First-principles data

orthorhombic POI$_3$ (Pmn2$_1$), +1% [001] uniaxial strain; HSE06+D3; lattice constant a 11.77 Å; lattice constant b 6.137 Å; lattice constant c 5.706 Å; density 3.447 g/cm³; mean distance to the nearest neighbour 2.036 Å; shortest distance from I to its first shell of neighbours 2.411 Å
rhombohedral CoPd$_5$ intermetallic (R32), (0001) in-plane biaxial strain of -3%; GGA-PBEsol; lattice constant a 4.552 Å; lattice constant c 13.68 Å; density 11.99 g/cm³; mean distance to the nearest neighbour 2.624 Å; shortest distance from Co to its first shell of neighbours 2.628 Å; longest distance from Co to its first shell of neighbours 2.737 Å
trigonal MoSeTe (P$\bar{3}$m1); r2SCAN+D3(BJ); lattice constant a 3.415 Å; lattice constant c 27.15 Å; density 7.329 g/cm³; mean distance to the nearest neighbour 2.625 Å
monoclinic yttrium manganese gallium boride (Y$_2$Mn$_2$Ga$_2$B) (C2/m), (100) in-plane biaxial strain of +1%; r²SCAN; lattice constant a 10.43 Å; lattice constant b 3.790 Å; lattice constant c 7.169 Å; density 6.160 g/cm³; mean distance to the nearest neighbour 2.295 Å; shortest distance from Ga to its first shell of neighbours 2.453 Å
monoclinic In$_3$Al$_2$PSb$_4$ (C2), (001) in-plane biaxial strain of +3%; HSE; lattice constant a 14.30 Å; lattice constant b 6.438 Å; lattice constant c 9.791 Å; density 4.830 g/cm³; mean distance to the nearest neighbour 2.621 Å; shortest distance from Sb to its first shell of neighbours 2.696 Å
cubic Ni$_4$CuIn intermetallic (F$\bar{4}$3m); GGA-PBEsol; lattice constant a 6.638 Å; density 9.383 g/cm³; mean distance to the nearest neighbour 2.476 Å
rhombohedral ruthenium cobalt silicide (Ru$_2$Co$_3$Si$_{10}$) (R$\bar{3}$m), 5 GPa; r²SCAN; lattice constant a 3.729 Å; lattice constant c 48.94 Å; density 5.576 g/cm³; mean distance to the nearest neighbour 2.307 Å; shortest distance from Co to its first shell of neighbours 2.228 Å; longest distance from Co to its first shell of neighbours 2.300 Å
tetragonal uranium cobalt phosphide (UCo$_2$P$_2$) (P4/nmm); GGA-PBEsol; lattice constant a 3.886 Å; density 10.40 g/cm³; mean distance to the nearest neighbour 2.360 Å
orthorhombic Ga$_4$AlAs$_2$Sb$_3$ (Imm2), (100) in-plane biaxial strain of +1%; HSE; lattice constant a 4.195 Å; lattice constant b 21.25 Å; lattice constant c 6.013 Å; density 5.087 g/cm³; mean distance to the nearest neighbour 2.539 Å; shortest distance from As to its first shell of neighbours 2.484 Å
rhombohedral ordered Mg$_{0.25}$Hg$_{0.75}$Te (R3m); r²SCAN; lattice constant a 4.640 Å; lattice constant c 45.19 Å; density 6.720 g/cm³; mean distance to the nearest neighbour 2.829 Å
Sn4Ge2STe5 (P3m1); r²SCAN; lattice constant a 4.319 Å; lattice constant c 22.22 Å; density 5.970 g/cm³; mean distance to the nearest neighbour 2.923 Å
orthorhombic WAu$_3$ intermetallic (Pmmn); r²SCAN; lattice constant a 4.661 Å; lattice constant b 6.006 Å; lattice constant c 4.828 Å; density 19.04 g/cm³; mean distance to the nearest neighbour 2.768 Å; shortest distance from W to its first shell of neighbours 2.790 Å
hexagonal MoGa$_2$ intermetallic (P6$_2$22), (0001) in-plane biaxial strain of +0.75%; r²SCAN; lattice constant a 5.343 Å; lattice constant c 13.17 Å; density 7.202 g/cm³; mean distance to the nearest neighbour 2.666 Å; shortest distance from Ga to its first shell of neighbours 2.646 Å; longest distance from Ga to its first shell of neighbours 3.153 Å
CdCoAl4O8 (F-43m); r²SCAN; lattice constant a 8.242 Å; density 4.831 g/cm³; mean distance to the nearest neighbour 1.936 Å
tetragonal titanium chromium nitride (Ti$_2$CrN$_3$) (I4/mmm), (001) in-plane biaxial strain of -0.75%; GGA-PBEsol; lattice constant a 2.932 Å; lattice constant c 12.47 Å; density 5.877 g/cm³; mean distance to the nearest neighbour 2.030 Å; shortest distance from Ti to its first shell of neighbours 1.989 Å; longest distance from Ti to its first shell of neighbours 2.177 Å
InSb5Te9 (P3m1); r2SCAN+D3(BJ); lattice constant a 4.280 Å; lattice constant c 30.73 Å; density 6.376 g/cm³; mean distance to the nearest neighbour 3.011 Å
trigonal NbTi$_2$SSe$_5$ (P3m1), (0001) in-plane biaxial strain of +3%; r2SCAN+rVV10; lattice constant a 3.610 Å; lattice constant c 17.95 Å; density 5.045 g/cm³; mean distance to the nearest neighbour 2.562 Å; shortest distance from Se to its first shell of neighbours 2.563 Å; longest distance from Se to its first shell of neighbours 2.625 Å
Ba5Ga5Sn (P-6m2), +1.2% biaxial strain in the (0001) plane; r²SCAN; lattice constant a 6.141 Å; lattice constant c 10.75 Å; density 5.459 g/cm³; mean distance to the nearest neighbour 3.139 Å; shortest distance from Ba to its first shell of neighbours 3.526 Å; longest distance from Ba to its first shell of neighbours 4.406 Å [observed: unstrained Ba5Ga5Sn (P-6m2): a = 5.995, c = 10.86 Å (diffraction)]
C28H16N2 (C2/c), at 6 GPa; rVV10; lattice constant a 10.05 Å; lattice constant b 23.41 Å; lattice constant c 6.488 Å; density 1.688 g/cm³; mean distance to the nearest neighbour 1.164 Å; shortest distance from N to its first shell of neighbours 1.342 Å [observed: C28H16N2 (C2/c): a = 11.053, b = 23.965, c = 7.263 Å (190 K, on the paper's own axes)]
monoclinic Ag$_4$C$_4$N$_4$Te$_3$S (Pm), (001) in-plane biaxial strain of +4.5%; GGA-PBEsol; lattice constant a 7.757 Å; lattice constant b 4.683 Å; lattice constant c 11.72 Å; density 3.711 g/cm³; mean distance to the nearest neighbour 1.616 Å; shortest distance from Ag to its first shell of neighbours 2.167 Å
open-framework Si (Si24) (Cmcm), +1.6% uniaxial strain along [001]; HSE; lattice constant a 3.812 Å; lattice constant b 10.65 Å; lattice constant c 12.87 Å; density 2.142 g/cm³; mean distance to the nearest neighbour 2.339 Å; shortest distance from Si to its first shell of neighbours 2.332 Å [observed: Si (Cmcm): a = 3.815, b = 10.684, c = 12.628 Å (single crystal, 100 K, single-crystal X-ray diffraction, on the paper's own axes); unstrained Si (Si24, Cmcm): density = 2.163 g/cm³]
tetragonal Sc$_3$CoAg$_2$ intermetallic (P4/mmm), (001) in-plane biaxial strain of +0.75%; GGA-PBEsol; lattice constant a 3.207 Å; lattice constant c 10.40 Å; density 6.359 g/cm³; mean distance to the nearest neighbour 2.818 Å; shortest distance from Co to its first shell of neighbours 2.712 Å; longest distance from Co to its first shell of neighbours 2.712 Å
orthorhombic SeOH$_2$ (Pca2$_1$), 4.5 GPa; HSE06+D3; lattice constant a 4.090 Å; lattice constant b 6.671 Å; lattice constant c 6.113 Å; density 3.863 g/cm³; mean distance to the nearest neighbour 1.235 Å; shortest distance from Se to its first shell of neighbours 1.481 Å
tetragonal Tb$_2$O$_2$Te (I4/mmm); GGA-PBEsol; lattice constant a 3.907 Å; lattice constant c 12.34 Å; density 8.420 g/cm³; mean distance to the nearest neighbour 2.473 Å [observed: a = 3.939 Å (X-ray diffraction)]
tetragonal HfO$_2$, -1.6% [110] uniaxial strain; HSE; lattice constant a 3.534 Å; lattice constant c 5.166 Å; density 10.83 g/cm³; mean distance to the nearest neighbour 2.046 Å; shortest distance from O to its first shell of neighbours 2.046 Å; longest distance from O to its first shell of neighbours 2.583 Å [observed: unstrained HfO2 (tetragonal, P42/nmc): density = 10.01 g/cm³ (high-temperature phase)]
monoclinic copper gallium telluride (CuGaTe$_2$) (Pm), (001) in-plane biaxial strain of +1.6%; r2SCAN+D3(BJ); lattice constant a 4.215 Å; lattice constant b 4.186 Å; lattice constant c 5.957 Å; density 6.141 g/cm³; mean distance to the nearest neighbour 2.641 Å; shortest distance from Ga to its first shell of neighbours 2.637 Å [observed: unstrained CuGaTe2 (chalcopyrite, I-42d): density = 5.99 g/cm³]
NaLiSn4Cl10 (I422), at 2 GPa; r²SCAN; lattice constant a 7.652 Å; lattice constant c 13.13 Å; density 3.712 g/cm³; mean distance to the nearest neighbour 2.684 Å; shortest distance from Li to its first shell of neighbours 2.976 Å; longest distance from Li to its first shell of neighbours 2.976 Å
triclinic C$_6$H$_{10}$Cl$_4$N$_4$Pt (P$\bar{1}$), 6 GPa; HSE06+D3; lattice constant a 6.598 Å; lattice constant b 6.513 Å; lattice constant c 6.852 Å; density 3.139 g/cm³; mean distance to the nearest neighbour 1.261 Å; shortest distance from Pt to its first shell of neighbours 2.275 Å [observed: C6H10Cl4N4Pt (P-1): a = 7.022 Å (293 K, powder X-ray diffraction, on the paper's own axes)]
rhombohedral manganese gallium vanadium selenide (Mn$_3$GaVSe$_8$) (R3m), (0001) in-plane biaxial strain of -0.5%; GGA-PBEsol (remark: doubtful); lattice constant a 7.100 Å; lattice constant c 16.90 Å; density 6.194 g/cm³; mean distance to the nearest neighbour 2.381 Å; shortest distance from Mn to its first shell of neighbours 2.372 Å; longest distance from Mn to its first shell of neighbours 2.858 Å
Sc2TaCo (Imm2); r²SCAN; lattice constant a 3.215 Å; lattice constant b 4.738 Å; lattice constant c 9.540 Å; density 7.536 g/cm³; mean distance to the nearest neighbour 2.604 Å; shortest distance from Co to its first shell of neighbours 2.434 Å
hexagonal LiBi intermetallic (P6$_3$/mmc); r²SCAN; lattice constant a 4.474 Å; lattice constant c 5.344 Å; density 7.739 g/cm³; mean distance to the nearest neighbour 2.790 Å [observed: LiBi (tetragonal, P4/mmm): density = 7.43 g/cm³ (X-ray)]
tetragonal Ca$_2$Au$_4$Zn$_3$Ga intermetallic (P$\bar{4}$m2), -1.5% [110] uniaxial strain; r²SCAN; lattice constant a 4.217 Å; lattice constant c 11.21 Å; density 9.445 g/cm³; mean distance to the nearest neighbour 2.692 Å; shortest distance from Zn to its first shell of neighbours 2.517 Å; longest distance from Zn to its first shell of neighbours 2.628 Å